DFT results

We ran r2SCAN meta-GGA on IrRh (space group P4/mmm, tetragonal) and found that its unit-cell parameter a is 2.704 angstrom and its lattice parameter c is 3.835 angstrom. When a neutral Sc vacancy (site 3 of 3) in Sc5SbTe5 (space group P-1) (33-atom cell, from the pure elements) is calculated with HSE06 hybrid DFT (remark: doubtful: it includes the strain energy of another functional's geometry), the E_form is 1.17 eV. When delafossite AgInO2 (space group R-3m) is calculated with GAM, the average volume per atom is 15.9 A^3/atom. Measurements on it find a volume of 14.63 Å³/atom (diffraction). When a (110) slab of TiMnFeCo (space group F-43m, cubic) (6.1 Å film) is calculated with DFT (PBEsol) (remark: doubtful), the electron work function is 4.61 eV. We ran HSE03 on Sc2IrAl (space group Fm-3m, cubic) and found that its density of states within about 0.4 eV of the Fermi energy is 0.302 states/eV per atom. We ran HSE06 hybrid DFT on a (11-20) slab of PdNiCu2 (space group R-3m, rhombohedral) (7.8 Å film) and found that its computed electronic band gap is 0.00 eV. When a neutral O vacancy (site 2 of 3) in CaCoS2O8 (space group C2/m) (36-atom cell) is calculated with optB88-vdW (remark: doubtful), the computed max. energy gap near E_F is 0.855 eV. When a (100) slab of CsNaHgTe2 (space group I-4m2, tetragonal) (11.9 Å film) is calculated with MGGAC, the electron affinity (EA) is 3.37 eV.